Task: estimate the HSE03 result for KCoF3 (potassium cobalt fluoride) (P4/mmm).
Answer: highest spin moment of any atom 2.774 μ_B
In experiments on it, the ordered moment is 3.33 μB (powder, for Co, neutron diffraction).

Task: estimate the SCAN result for TiMnO3 (R3c) (remark: not the ground state).
Answer: highest spin moment of any atom 4.453 μ_B
As measured, it has an ordered moment of 3.9 μB (for Mn, at 2 K, by neutron diffraction).